DFT results

compound; space group; case; method; calculated widest gap near the Fermi level [eV]; calculated gap between filled and empty levels [eV]; measured
MgZn₇O₈; I-4m2, No. 119; copper substituting for zinc (site 2 of 2), 1 in 14; WC; 0.226; 0.000; -
CuGeO₃ (copper metagermanate); -; lithium substituting for copper in a sheet, 1 in 6; BLYP; 1.060; 0.026; -
Ba2HgPSb; P-1; neutral Hg vacancy, 30-atom cell; evGW0@r2SCAN; 1.036; 1.036; -
Zn₂SnSiN₄; Pmn2₁, No. 31; bismuth substituting for silicon, 1 in 4; DFT-LDA; 0.566; 0.000; -
Ag₄Cl₃Br; I-42m, No. 121; -; DFT (PBEsol); 0.998; 0.998; -
sillimanite (Al₂SiO₅); -; gallium substituting for aluminum (6-fold site), 1 in 8; mBJ; 6.979; 6.979; undoped Al2SiO5 (Pnma): band gap = 9.1 eV (single crystal, XPS valence edge plus core-level electron energy loss onset)
TeAsI; C2/m; P substituting for As, 1 in 12; PBE0-1/3; 2.139; 2.139; -
TiSn3S7Se; R3m; -; hybrid DFT (HSE06); 1.216; 1.216; -